Ge1 O6 Si2 [C2] by GW (G0W0 from PBE) => calculated energy gap 7.64 eV
Cs2 Li3 O4 V1 [Ibam] by PBE+U => unit-cell edge length a 5.151 Å, length of lattice vector b 10.24 Å, lattice constant c 12.03 Å
ordered Cd0.5Zn0.5S [F-43m] by r2SCAN meta-GGA => formation energy from the elements -0.85 eV per atom
Co3 In1 O6 [R3], lattice fixed to that of Ti3InO6 by DFT (PBEsol) => N(E) within ~0.2 eV of EF 0.831 states/eV per atom, spin polarization around the Fermi energy -46.73 %, max. atomic spin moment ms 2.521 Bohr magnetons
B2AlP2As [P3m1] by MS2 => V/N 15.1 A^3/atom
Y2ScGaN4 [P4mm], on the lattice of Y2ScInN4 by DFT (PBEsol) => average nearest-neighbor distance ⟨dNN⟩ 2.194 Å, mean Ga-site bond distance (CN = 6) 2.333 Å
Hf1 O4 Sn1 [Cmmm] by MACE-MPA-0 (machine-learned potential) (remark: without LO-TO splitting) => highest optical phonon frequency at Γ 732 cm⁻¹
ordered Mg0.75Zn0.25O [Cmmm], -1% equibiaxial strain in (001) by DFT (PBEsol) => strain energy 2.372 meV per atom, average in-plane stress (tensile positive) -3.778 GPa
In1 La2 Ni2 [P4/mbm] by r2SCAN meta-GGA => V/N 22.5 A^3/atom
orthorhombic Ca2Si [Pnma], +3.6% shear strain between [100] and [010] by r2SCAN meta-GGA => strain energy 3.959 meV per atom, shearing stress (τ) 1.279 GPa
niobia [Pmmn] by DFT (PBE) => V/N 14.3 A^3/atom [measured: Nb2O5 (C2/c): volume = 11.91 Å³/atom (diffraction)]
ordered Hg2Sn0.5Ge0.5Se4 [C2], uniaxial strain ∥ [010]: +3.6% by r2SCAN meta-GGA => strain energy 2.998 meV per atom, σ_uniaxial (tensile > 0) 0.961 GPa
Ag1 Al4 Ir2 Ni1 [Cmmm] by SevenNet-0 (machine-learned potential) => formation energy from the elements -0.68 eV per atom
Zr2Rh [I4/mcm] by optB88-vdW => formation energy from the elements -0.58 eV per atom
Ag1 In1 S1 Se1 [I2_12_12_1] by HSE06@PBE => calculated energy gap 1.05 eV
Pt1 S4 Ta1 [P2/m], lattice fixed to that of TaPtSe4 by DFT-LDA => N(E) within ~0.2 eV of EF 0.536 states/eV per atom
Ba1 Mo1 S4 [I4_1/a], uniaxial strain ∥ [001]: -3% by HSE06@PBE => calculated energy gap 2.04 eV
orthorhombic GeS [Pnma], +1% uniaxial strain along [010] by HSE06@PBE => calculated energy gap 1.64 eV [measured: unstrained GeS (Pnma): band gap = 1.59 eV (single crystal, room-temperature absorption)]
M'-YTaO4 [P2/c] by rev-vdW-DF2 => calculated Eg (direct) 4.381 eV [measured: YTaO4 (C2/c): band gap = 5.0 eV (transmittance)]
lead monoxide, 2D sheet, under an in-plane biaxial strain of -1% by HSE06@PBE => E_vac − E_VBM 5.43 eV
Mn1 O3 Zn1 [R32] by DFT-LDA => max. atomic spin moment ms 2.478 Bohr magnetons
Ti2CO2 [I-4m2], +2.4% biaxial strain in the (110) plane, other dimensions held by PBE+D3(BJ) => calculated energy gap 0.92 eV
O1 Sn1 Ti1 [P3m1] by DFT (PBE) => formation energy from the elements -1.47 eV per atom
wurtzite magnesium telluride [P6_3mc], at p = 6 GPa by HSE06 hybrid DFT => calculated energy gap 3.79 eV [measured: MgTe (β, wurtzite, P63mc) at ambient pressure: band gap = 3.49 eV (direct)]
ordered GaP0.75As0.25 [Amm2] by r2SCAN meta-GGA => V/N 20.8 A^3/atom
Hf1 O8 Si3 [P3m1] by DFT (PBE) (remark: doubtful: it includes the strain energy of another functional's geometry) => formation energy from the elements -2.89 eV per atom
Gd2AuSb4 [P-4m2] by SevenNet-0 (machine-learned potential) => VRH shear modulus G 13.17 GPa, Young's modulus (Voigt–Reuss–Hill average) 37.02 GPa, second-order elastic constant C11 88.81 GPa, second-order elastic constant C12 72.00 GPa, second-order elastic constant C13 54.50 GPa, second-order elastic constant C33 67.94 GPa
Mo2 Nb1 Te8 W1 [Pm] by PBE+D3(BJ) => N(E) within ~0.4 eV of EF 0.339 states/eV per atom
Al2 As3 In4 N3 [Pmm2], -2% equibiaxial strain in (001) by DFT (PBEsol) (remark: doubtful) => strain energy 4.383 meV per atom
C6 Ge1 Si5 [P3m1] by DFT (PBEsol) => V/N 10.6 A^3/atom
InAlS3 [P63/mmc] by DFT (PBE) => calculated energy gap 0.95 eV
lithium vanadium disulfide [C2/m] by DFT (PBEsol) => net magnetization 0.00 μB/atom